tantala [Cmmm] by GGA-PBEsol (remark: without LO-TO splitting) => top zone-centre optical mode 855 cm^-1
wolframite-type magnesium molybdate by r²SCAN => m$_{e}$* 1.81 m0
Al4NAsSb2 [R3m] by GGA-PBEsol => formation energy per atom -0.1 eV per atom
Na$_{2}$SnH$_{6}$ [Fm-3m] by GGA-PBEsol => formation energy per atom 0.1 eV per atom
TaNb$_{3}$C$_{2}$N$_{2}$ [P-6m2] by r²SCAN => room-temperature resistivity 41 μΩ cm
Ti$_{3}$MoC$_{2}$As$_{2}$ [P3m1] by GGA-PBEsol => incompressibility 202 GPa
HfTi$_{2}$Cu$_{3}$ [P-3m1] by r2SCAN+D3(BJ) => density of electronic states g(E) within roughly 0.2 eV on either side of the Fermi level 0.600 states/eV per atom, DOS spin polarization near E$_{F}$ 7.27 %, highest spin magnetic moment among all atomic sites 0.889 Bohr magnetons
Au$_{3}$NbSe$_{4}$ [P-43m] by r²SCAN => formation energy per atom -0.4 eV per atom
WO3 [Pm-3m] by GGA-PBEsol => lowest q = 0 optical phonon frequency ν$_{opt}$ (minus sign if imaginary) -249.3 cm^-1
Rb2Sb2STe2Se [P1] by GGA-PBEsol (remark: doubtful: the cell and its end members may not have kept one structure) => mixing energy relative to Rb$_{2}$Sb$_{2}$SSe$_{3}$ and Rb$_{2}$Sb$_{2}$STe$_{3}$ in the P1 structure 13.30 meV per atom
SiC [P-6m2], -1% uniaxial strain along [0001] by r2SCAN+rVV10 => volume 14 Å³ per atom; vs observed: unstrained SiC (R3m): volume 10.33 Å³/atom (diffraction)
HfGaAl2 [P4/mmm] by optB88-vdW (remark: doubtful) => mean Fermi speed 7.423 10⁵ m/s
Hg$_{4}$Zn$_{3}$Se$_{2}$Te$_{5}$ [R3m] by Stillinger-Weber (force field) => arithmetic mean of the Voigt and Reuss shear moduli 17.61 GPa, E$_{VRH}$ 47.19 GPa, stiffness matrix element C11 72.12 GPa, stiffness matrix element C12 36.85 GPa, stiffness matrix element C13 35.95 GPa, stiffness matrix element C33 81.63 GPa
WNi3 [P63/mmc] by DFT-LDA (remark: doubtful: it includes the strain energy of another functional's geometry) => energy relative to the I4/mmm phase 47.09 meV per atom
NaAg$_{3}$ZrSe$_{4}$ [P-43m] by PET-OMAD-S (machine-learned potential) => incompressibility 34 GPa
O1-nickel dioxide, +1.5% uniaxial strain along [1-100] by DFT-LDA => strain energy 2.066 meV per atom, uniaxial stress (tension positive) 5.035 GPa
V$_{2}$Ru [P-3m1], on the lattice of Ta2Ru by r²SCAN => e-ph resistivity at 300 K (I ∥ ab) 47.04 μΩ cm, phonon-limited resistivity along the c axis at 300 K 37.42 μΩ cm, electron-phonon coupling strength λ 0.532, mean free path l$_{e}$ of conduction electrons at 300 K 4.900 nm
Cu$_{2}$HgBr$_{2}$I$_{2}$ [P1] by TM (remark: doubtful: it includes the strain energy of another functional's geometry) => formation energy per atom -0.3 eV per atom
Al$_{3}$NPAs [Imm2], at 7.5 GPa by BLYP => theoretical lowest direct band-gap energy E$_{dir}$ 0.709 eV
InOF [P21/c], on the lattice of ScOF by r²SCAN => mean nearest-neighbour distance 2.096 Å, average distance from the In site to its 7 nearest neighbors 2.152 Å
aluminium chloride [R-3], at 6 GPa by vdW-DF2 (remark: without LO-TO splitting) => top zone-centre optical mode 431 cm^-1
ZrNi$_{6}$Al [P4/mmm], at 4 GPa by GGA-PBEsol (remark: without LO-TO splitting) => top zone-centre optical mode 349 cm^-1
Fr$_{2}$Se$_{2}$S [Cmc2$_{1}$] by r2SCAN+D3(BJ)-ATM+SOC => formation energy per atom -0.9 eV per atom
CsAuZnTe2 [Cmme] by r²SCAN (remark: without LO-TO splitting) => top zone-centre optical mode 190 cm^-1